Calculated properties

Task: estimate the DFT (r2SCAN) result for ErPdPt2 (P4/mmm).
Answer: enthalpy of formation -1.09 eV atom⁻¹

Task: estimate the DFT (r2SCAN) result for ErAl₃C₃ (P6₃/mmc).
Answer: enthalpy of formation -0.47 eV atom⁻¹

Q: What does r2SCAN+D3 give for BiTeI (P3m1)?
A: The enthalpy of formation is -0.41 eV atom⁻¹.
Experimentally, it has a formation enthalpy of -82.58 kJ/mol (298 K, EMF data of Aliev and Babanly 2008).

Task: estimate the r2SCAN+rVV10 result for Be₂C (Fm-3m).
Answer: enthalpy of formation -0.30 eV atom⁻¹
In experiments on it, the formation enthalpy is -117 kJ/mol (298 K, solution calorimetry in hydrochloric acid).

Task: estimate the r2SCAN+rVV10 result for Cs₂ZnBr₄ (Pnma).
Answer: enthalpy of formation -1.68 eV atom⁻¹

Q: What does r2SCAN+rVV10 give for TlAuBr₃ (C2/m)?
A: The enthalpy of formation is -0.51 eV atom⁻¹.

Task: estimate the DFT (r2SCAN) result for BeB2 (F-43m).
Answer: enthalpy of formation -0.01 eV atom⁻¹
Experimentally, BeB2 (phase not stated) has a formation enthalpy of -15.5 kcal/mol (298 K).

Task: estimate the r2SCAN+rVV10 result for MgNiSb (I4/mmm).
Answer: enthalpy of formation -0.17 eV atom⁻¹

Task: estimate the DFT (r2SCAN) result for RbGeO(PO4) (Pna21).
Answer: enthalpy of formation -2.21 eV atom⁻¹

Q: What does r2SCAN+rVV10 give for Gd₄BiO₄Br (Cmmm)?
A: The enthalpy of formation is -3.11 eV atom⁻¹.

Q: What does r2SCAN+U give for Ni₃Co₄O₉ (Imm2)?
A: The enthalpy of formation is -1.11 eV atom⁻¹.

Q: What does r2SCAN+rVV10 give for BaSrSnS₄ (P2₁/m)?
A: The enthalpy of formation is -1.67 eV atom⁻¹.

Task: estimate the r2SCAN+rVV10 result for AgNbSe₂ (P-6m2).
Answer: enthalpy of formation -0.69 eV atom⁻¹

Task: estimate the r2SCAN+U result for NaCrO2(SO4) (C2/m).
Answer: enthalpy of formation -1.79 eV atom⁻¹

Task: estimate the DFT (r2SCAN) result for YMg₂Rh₃ (P4/mmm).
Answer: enthalpy of formation -0.60 eV atom⁻¹

Q: What does DFT-PBE give for FeCoGa (P6₃/mmc)?
A: The enthalpy of formation is -0.12 eV atom⁻¹.

Task: estimate the r2SCAN+rVV10 result for FeSbTe (P2₁/c).
Answer: enthalpy of formation -0.01 eV atom⁻¹

Q: What does hybrid DFT (HSE06) give for Ba₄In₂Ti₂O₁₁ (Fmm2)?
A: The enthalpy of formation is -2.69 eV atom⁻¹.

Task: estimate the r2SCAN+rVV10 result for AgAs (P212121).
Answer: enthalpy of formation 0.12 eV atom⁻¹

Task: estimate the r2SCAN+U result for MnFeVO₅ (C2/c).
Answer: enthalpy of formation -2.08 eV atom⁻¹

Q: What does PBE0 give for KCOF3 (Pnma)?
A: The enthalpy of formation is -2.08 eV atom⁻¹.

Task: estimate the r2SCAN+rVV10 result for TlScZrS₆ (C2/m).
Answer: enthalpy of formation -1.32 eV atom⁻¹

Task: estimate the DFT (r2SCAN) result for SrMoO4 (I222).
Answer: enthalpy of formation -2.74 eV atom⁻¹
Measurements on SrMoO4 (I41/a) find a formation enthalpy of -1548 kJ/mol (powder, 298.15 K, solution calorimetry).

Q: What does DFT-PBE give for LiBr (R-3)?
A: The enthalpy of formation is -1.54 eV atom⁻¹.
In experiments on LiBr (NaCl type, Fm-3m), the formation enthalpy is -83.9 kcal/mol, or -1.82 eV/atom (298 K).

Task: estimate the r2SCAN+U result for NaCoIO₆ (P312).
Answer: enthalpy of formation -0.90 eV atom⁻¹

Task: estimate the DFT (r2SCAN) result for HoMn₃N₃ (Cm).
Answer: enthalpy of formation -0.87 eV atom⁻¹

Q: What does DFT-PBE give for PtCuAl₃ (P3m1)?
A: The enthalpy of formation is -0.59 eV atom⁻¹.

Q: What does DFT (r2SCAN) give for BaP2O6 (Pc)?
A: The enthalpy of formation is -2.71 eV atom⁻¹.

Q: What does r2SCAN+U give for Mg₂CoF₆ (P4₂/mnm)?
A: The enthalpy of formation is -3.35 eV atom⁻¹.

Q: What does DFT (r2SCAN) give for CdGeAsP (I212121)?
A: The enthalpy of formation is -0.15 eV atom⁻¹.

Q: What does DFT (r2SCAN) give for Sr2HgWO6 (P21/c)?
A: The enthalpy of formation is -2.40 eV atom⁻¹.

Task: estimate the DFT (r2SCAN) result for LuNiB₄ (Pbam).
Answer: enthalpy of formation -0.59 eV atom⁻¹